Simulation summary

With r²SCAN, we obtain for CoReO4Cl (space group R3m) a computed least direct gap of 1.61 eV.
Calculations on Dion–Jacobson rubidium calcium niobate with HSE yield a net moment of 0.00 μB per atom.
As measured, PuNbO4 (C2/c) has a density of 8.29 g/cm³ (monoclinic). With r²SCAN, we obtain for monoclinic PuNbO4 (space group C2/c) a density of 8.45 g/cm³, an energy above competing phases of -81 meV/atom and a cohesive energy of 6.77 eV/atom.
Calculations on orthorhombic LaMoN3 (space group Cmc2_1) with r²SCAN+D4 yield an energy of formation of -1.16 eV per atom.
Calculations on triclinic Cu4NiSi2S7 (space group P1) with r²SCAN yield a net moment of 0.00 μB per atom.
With HSE, we obtain for lithium niobate-type zinc metagermanate a volume of 9.5 Å³ per atom.
Calculations on tetragonal PtSBr2 (space group P-4m2) with GGA-PBE yield an energy of formation of -0.31 eV per atom.
Calculations on rhombohedral Mn2FeBe3 (space group R-3m) with r²SCAN yield a density of 5.30 g/cm³, a cohesive energy of 3.88 eV/atom and a states at Fermi level of 0.42 per eV per atom.
With r²SCAN+rVV10, we obtain for orthorhombic KNa2BiF6 (space group Pmn2_1) a net moment of 0.00 μB per atom.
With r²SCAN, we obtain for NaHg2F7 (space group P1) a volume of 14.0 Å³ per atom.
With r²SCAN, we obtain for orthorhombic PbNbS3 (space group Pma2) a density of 5.59 g/cm³, an energy above competing phases of 43 meV/atom, a cohesive energy of 4.59 eV/atom and a states at Fermi level of 0.41 per eV per atom.
With HSE, we obtain for Ni7O8 (space group Fm-3m) a band gap by HSE06 of 2.45 eV.
With r²SCAN0, we obtain for LuScF6 (space group Fm-3m) a volume of 17.7 Å³ per atom.
With GGA-PBE, we obtain for CsCl-type LaHg (space group Pm-3m) an energy of formation of -0.51 eV per atom.
In experiments on GeO2 (P42/mnm), the volume is 9.20 Å³/atom (diffraction). Calculations on rutile germanium dioxide (space group P4_2/mnm) with r²SCAN+rVV10 yield a volume of 9.2 Å³ per atom.
With r²SCAN, we obtain for cubic Nb4Rh3B3 (space group Pm-3m) a volume of 13.9 Å³ per atom.
Calculations on orthorhombic PbGeTeSe (space group Pmn2_1) with GGA-PBE yield an energy of formation of -0.31 eV per atom.
With r²SCAN, we obtain for monoclinic Ac4N2S3 (space group C2/m) a volume of 28.2 Å³ per atom.
With r²SCAN, we obtain for UHfTa2C4 (space group R-3m) a density of 13.94 g/cm³, an energy above competing phases of -3 meV/atom, a cohesive energy of 8.04 eV/atom and a states at Fermi level of 0.42 per eV per atom.
With r²SCAN+U, we obtain for monoclinic La2CuTiO6 (space group P2/m) a net moment of 0.00 μB per atom.
Calculations on tetragonal LaIr2Al2 (space group P4/nmm) with r²SCAN yield a net moment of 0.00 μB per atom.
Calculations on hexagonal HoAl3C3 (space group P6_3/mmc) with GGA-PBE yield a bulk modulus of 160 GPa.
Calculations on KV2OF5 (space group Imma) with r²SCAN+rVV10 yield a largest atomic moment of 1.84 μB, a magnetisation of 0.35 T, a size of the spin polarisation at Fermi level of 100 % and a lead of parallel spins over the best other order of 6 meV per magnetic atom.
When K2PtI6 (P4/mnc) is measured, the band gap is 1.36 eV (powder). Calculations on rhombohedral potassium hexaiodoplatinate (space group R-3) with HSE yield a computed least direct gap of 1.58 eV.